Experiment gives InGaO3 (P63/mmc) a volume of 11.42 Å³/atom (diffraction). We ran PET-OMAD-S (machine-learned potential) on InGaO3 [R-3] and found that its cell volume per atom is 11.2 Å3/atom.
We ran PET-OMat-S (machine-learned potential) on Pb2Sn4S3Se3 [Pm] (-1.5% uniaxial strain along [001]) and found that its cell volume per atom is 27.1 Å3/atom.
We ran SevenNet-0 (machine-learned potential) on Cr2WTa3C6 [P3] and found that its cell volume per atom is 11.0 Å3/atom.
When LaAl2ScO6 [P3m1] is calculated with PBE, the cell volume per atom is 11.5 Å3/atom.
Experiment gives YRh (Pm-3m) a volume of 19.77 Å³/atom (diffraction). We ran PBE on B2 YRh and found that its cell volume per atom is 20.2 Å3/atom.
Experimentally, SiC (R3m) at ambient pressure has a volume of 10.35 Å³/atom (diffraction). When 4H-silicon carbide (at 5 GPa) is calculated with PBE, the cell volume per atom is 10.3 Å3/atom.
When cobalt monosilicide (CoSi) [Fm-3m] is calculated with PBEsol, the cell volume per atom is 12.2 Å3/atom.
As measured, Ag2PbO2 (C2/c) has a volume of 17.30 Å³/atom (diffraction). When silver plumbite (Ag2PbO2) [C2/c] is calculated with WC (remark: doubtful: it relaxed to a cell whose proportions differ from the given one's by over 8%), the cell volume per atom is 17.1 Å3/atom.
We ran PBEsol on Pt2GeSi [Pmc2_1] and found that its cell volume per atom is 15.6 Å3/atom.
When Pb2CGe [P6_3mc] (+3.6% uniaxial strain along [1-100]) is calculated with MACE-MPA-0 (machine-learned potential), the cell volume per atom is 25.3 Å3/atom.
When Co10NiPd [P3m1] is calculated with PET-OMat-S (machine-learned potential), the cell volume per atom is 11.3 Å3/atom.
We ran r²SCAN+rVV10 on Ta2WCN2 [Amm2] and found that its cell volume per atom is 11.4 Å3/atom.
Measurements on unstrained IrSe2 (Pnma) find a volume of 19.35 Å³/atom (diffraction). We ran rev-vdW-DF2 on iridium diselenide (IrSe2) [P-3m1] (+1.2% biaxial strain in the (0001) plane) and found that its cell volume per atom is 20.5 Å3/atom.
As measured, BaSn3 (P63/mmc) has a volume of 30.93 Å³/atom (120 K, diffraction). We ran PBEsol on BaSn3 [Pm-3m] and found that its cell volume per atom is 29.1 Å3/atom.
We ran PET-OMat-S (machine-learned potential) on InAlPSb [Pmm2] (+1% biaxial strain in the (001) plane) and found that its cell volume per atom is 28.3 Å3/atom.
As measured, TlI (Pm-3m) has a volume of 36.99 Å³/atom (diffraction). We ran MACE-MPA-0 (machine-learned potential) on CsCl-type TlI [Pm-3m] and found that its cell volume per atom is 39.6 Å3/atom.
When In4Ga2P3As3 [Cm] (-1.5% biaxial strain in the (001) plane) is calculated with LDA, the cell volume per atom is 23.8 Å3/atom.
When BiAsO4 (P21/c) is measured, the volume is 13.35 Å³/atom (diffraction). When bismuth arsenate (BiAsO4) [I-4] is calculated with PBEsol, the cell volume per atom is 23.6 Å3/atom.
Measurements on unstrained RbI (Fm-3m) find a volume of 49.47 Å³/atom (diffraction). We ran r²SCAN on B2 rubidium iodide (+2% biaxial strain in the (001) plane) and found that its cell volume per atom is 44.9 Å3/atom.
We ran PET-MAD-S 1.6 (machine-learned potential) on In2GaSb3 [P3m1] and found that its cell volume per atom is 33.0 Å3/atom.
When InGa4P5 [R3m] is calculated with GFN1-xTB (tight binding), the cell volume per atom is 23.0 Å3/atom.
Measurements on unstrained SrZn13 (Fm-3c) find a volume of 16.37 Å³/atom (diffraction). We ran PBEsol on SrZn13 [Fm-3c] (-3% biaxial strain in the (001) plane) and found that its cell volume per atom is 14.8 Å3/atom.
We ran PET-MAD-S 1.6 (machine-learned potential) on Sn2Ge3 [Cm] (+2.25% biaxial strain in the (001) plane) and found that its cell volume per atom is 28.5 Å3/atom.
We ran r²SCAN on TiCoSi [P-62m] and found that its cell volume per atom is 12.7 Å3/atom.
In experiments on NiAl (Pm-3m), the volume is 11.96 Å³/atom (diffraction). When B2 NiAl [Pm-3m] is calculated with LDA, the cell volume per atom is 11.4 Å3/atom.
Experimentally, unstrained CoSi2 (Fm-3m) has a volume of 12.87 Å³/atom (diffraction). When fluorite-type cobalt disilicide [Fm-3m] (-1.5% biaxial strain in the (110) plane) is calculated with PBEsol, the cell volume per atom is 12.3 Å3/atom.
We ran r²SCAN on Ti2CN [R-3m] and found that its cell volume per atom is 9.8 Å3/atom.
In the lab, HfSi (Pnma) at ambient pressure shows a volume of 16.97 Å³/atom (diffraction). We ran PET-OMat-S (machine-learned potential) on hafnium monosilicide (HfSi) [P6_3/mmc] (at 1.5 GPa) and found that its cell volume per atom is 19.8 Å3/atom.
When Ta2WN3 [P-62m] is calculated with PBE, the cell volume per atom is 11.2 Å3/atom.
When Y2Ga2AlInN6 [P1] (-1.5% uniaxial strain along [001]) is calculated with PET-OMAD-S (machine-learned potential), the cell volume per atom is 13.6 Å3/atom.
When BaCaTiO4 [I4mm] (-0.8% biaxial strain in the (100) plane) is calculated with PBEsol, the cell volume per atom is 13.7 Å3/atom.
When VReSTe3 [P3m1] (at 1 GPa) is calculated with r²SCAN+D3(BJ), the cell volume per atom is 22.1 Å3/atom.